Compound	Space group	System	Theory	Remark	Result	lab value
Bi$_2$SSe$_2$	#12	-	r2SCAN+D3(BJ)	-	computed electronic band gap 1.3 eV	-
AgCd2InSe4	I-42m	-	GGA-PBEsol	-	shear modulus (VRH average) 14.87 GPa; isotropic Young's modulus in the Voigt–Reuss–Hill (VRH) scheme 40.80 GPa; c$_{11}$ 64.58 GPa; c$_{12}$ 47.54 GPa; c$_{13}$ 47.15 GPa; c$_{33}$ 63.85 GPa	-
Cu$_2$InBSe$_4$	#82	-	LDA	-	ΔH$_f$ -0.2 eV atom⁻¹	-
scheelite-type CaMoO$_4$	#88	+2% [001] uniaxial strain, lateral dimensions fixed	HSE	-	computed electronic band gap 4.9 eV	unstrained CaMoO4 (I41/a): band gap = 3.87 eV (powder, optical band gap)
AuPb	#11	-	PET-OMat-S (machine-learned potential)	-	shear modulus (VRH average) 13.50 GPa; isotropic Young's modulus in the Voigt–Reuss–Hill (VRH) scheme 37.70 GPa; ν (Hill average) 0.396; v$_L$ (polycrystal) 2.418 km s⁻¹; isotropic aggregate V$_S$ 1.004 km s⁻¹; elastic-constant Debye temperature T$_D$ 115.6 K	-
B2 MnPd	-	-	GGA-PBEsol	not the ground state	magnetization M 2.2 μ_B/atom	-
TiSi4C5	P3m1	-	GGA-PBEsol	-	shear modulus (VRH average) 102.9 GPa; isotropic Young's modulus in the Voigt–Reuss–Hill (VRH) scheme 265.0 GPa; c$_{11}$ 427.8 GPa; c$_{12}$ 111.8 GPa; c$_{13}$ 89.13 GPa	-
Y$_3$ScGe$_4$	#8	-	r²SCAN	-	ρ 5.715 g/cm3; average nearest-neighbor distance ⟨d$_{NN}$⟩ 2.785 Å; unit-cell parameter a 8.458 Å; b lattice parameter 7.822 Å; c-axis lattice parameter 5.698 Å; conventional-cell β 111.8 degrees	-
LaCo$_2$SnSi	#107	-	r2SCAN+rVV10	-	DOS near E$_F$ (about ±0.2 eV) 0.600 states/eV per atom	-
BaIBr	#216	-	r2SCAN+D3(BJ)	-	highest Γ-point phonon frequency of the simulation cell 103.4 cm⁻¹; ΔH$_{mix}$ relative to BaI$_2$ (Fm$\bar{3}$m) and BaBr$_2$ (Fm$\bar{3}$m) 28.99 meV/atom	-
TiGaSi	Cmcm	+2.4% biaxial strain in the (001) plane	PBEsol+DMFT	-	largest long-lived d-shell local moment in the paramagnetic state 0.138 μ_B; highest instantaneous on-site magnetic moment of the d electrons 1.638 μ_B; quasi-particle mass in units of the bare band mass 1.132	-
Hf3ZrC	Pm-3m	-	r²SCAN	-	ρ 11.14 g/cm3; average nearest-neighbor distance ⟨d$_{NN}$⟩ 2.473 Å; unit-cell parameter a 4.567 Å; mean distance between the carbon site and the 6 closest atoms 2.283 Å	-
LuGa$_2$AlO$_6$	#148	-	HSE	-	wavenumber of the lowest-lying optical phonon at the Brillouin zone centre (negative if imaginary) 94.73 cm⁻¹	-
ScTaO$_4$	#88	-	GGA-PBEsol	doubtful: the cell is unstable against strain in DFT	c$_{11}$ 337.3 GPa; c$_{12}$ 156.9 GPa; c$_{13}$ 65.69 GPa; c$_{33}$ 254.5 GPa; c$_{44}$ 8.04 GPa	-
SrPdF$_6$	#148	-	HSE	-	computed electronic band gap 4.5 eV	-
In$_3$GaS$_4$Te$_2$	#8	-	SOGGA	-	DOS near E$_F$ (about ±0.2 eV) 0.079 states/eV per atom	-
TiSn$_2$Se$_6$	#12	-	HSE06+D3(BJ)	-	computed minimum direct energy gap 0.900 eV	-
Y$_2$ScInN$_4$	#47	-	HSE	-	wavenumber of the lowest-lying optical phonon at the Brillouin zone centre (negative if imaginary) 68.88 cm⁻¹	-
Mn$_2$P	#129	-	r²SCAN	not the ground state; doubtful	c$_{44}$ 70.01 GPa; ν (Hill average) 0.294	-
Ra4Sr2Se3S3	C2	-	PET-MAD-S 1.6+D3(BJ) (machine-learned potential)	-	ΔH$_f$ -2.3 eV atom⁻¹	-
HfPt3S8	P-3m1	-	rVV10	-	average volume per atom 20 A^3/atom	-
LiTlS	#156	-	GGA-PBEsol	-	c$_{13}$ 10.95 GPa; c$_{33}$ 15.84 GPa; c$_{44}$ 4.77 GPa; ν (Hill average) 0.311; v$_L$ (polycrystal) 2.154 km s⁻¹; isotropic aggregate V$_S$ 1.128 km s⁻¹	-
8H-SiC	#186	at a pressure of 6 GPa	GFN1-xTB (tight binding)	-	average volume per atom 11 A^3/atom	SiC (8-layer polytype, P63mc) at ambient pressure: volume = 10.34 Å³/atom (diffraction)
AlB2-type WB2	P6/mmm	-	optB88-vdW	-	average volume per atom 9 A^3/atom	volume = 8.03 Å³/atom (diffraction)
ZrTa$_2$Ga$_4$	#139	-	HSE	-	DOS near E$_F$ (about ±0.2 eV) 0.164 states/eV per atom	-
BeZn3Se2Te2	Pmm2	-	PET-OMat-S+D3(BJ) (machine-learned potential)	-	average volume per atom 24 A^3/atom	-
ZrS$_2$	#186	-	rVV10	without LO-TO splitting	highest optical phonon frequency at Γ 332 cm⁻¹	ZrS2 (1T trigonal, P-3m1): highest zone-centre phonon = 334 cm⁻¹ (300 K, micro-Raman spectroscopy)
KNa2As	Fm-3m	-	HSE12	-	electron band mass 0.12 m_0	-
Ca$_3$Nb$_2$O$_8$	#12	-	MACE-MPA-0 (machine-learned potential)	-	wavenumber of the lowest-lying optical phonon at the Brillouin zone centre (negative if imaginary) 64.35 cm⁻¹	-
Pb$_2$Ag$_2$SeTeF$_2$	#99	-	HSE	-	computed electronic band gap 1.7 eV	-
Hf$_4$CB$_3$	#221	-	HSE	-	DOS near E$_F$ (about ±0.2 eV) 0.398 states/eV per atom; shear modulus (VRH average) 121.2 GPa; isotropic Young's modulus in the Voigt–Reuss–Hill (VRH) scheme 299.9 GPa; c$_{11}$ 426.4 GPa; c$_{12}$ 72.38 GPa; c$_{44}$ 93.62 GPa	-
SrAgCuSi$_2$	#22	-	vdW-DF-cx	-	average volume per atom 18 A^3/atom	-